Within DFT (r2SCAN), Sr2Zn3 (Immm) is found to have an average DOS within approximately ±0.2 eV of the Fermi level of 0.531 states/eV per atom, a free-carrier plasma energy averaged over all directions of 3.887 eV and an orientation-averaged ρλ product of 19.70 10⁻¹⁶ Ω m².
Within hybrid DFT (HSE06), Ti4Ni4In2BiSb (I-4) (-1.5% biaxial strain in the (001) plane) is found to have a calculated minimum direct band gap of 0.557 eV, a strain energy Es of 6.374 meV atom⁻¹ and an average of the two in-plane principal stresses (tension taken as positive) of -4.019 GPa.
Within DFT (LDA), CaAlNbIr2 (I-4m2) (remark: doubtful: it includes the strain energy of another functional's geometry) is found to have a formation energy of -0.58 eV atom⁻¹.
As measured, Ga2Te5 (I4/m) has a density of 5.85 g/cm³ (tetragonal, single crystal, directly measured density) and a = 7.913, c = 6.848 Å (X-ray diffraction). digallium pentatelluride (Ga2Te5) (I4/m) was studied in DFT (r2SCAN), where its calculated density equals 5.633 g cm⁻³, its mean distance to the closest neighbouring atom equals 2.707 Å, its lattice parameter a equals 8.139 Å, its unit-cell edge length c equals 6.919 Å and its mean Ga-site bond distance (CN = 4) equals 2.652 Å.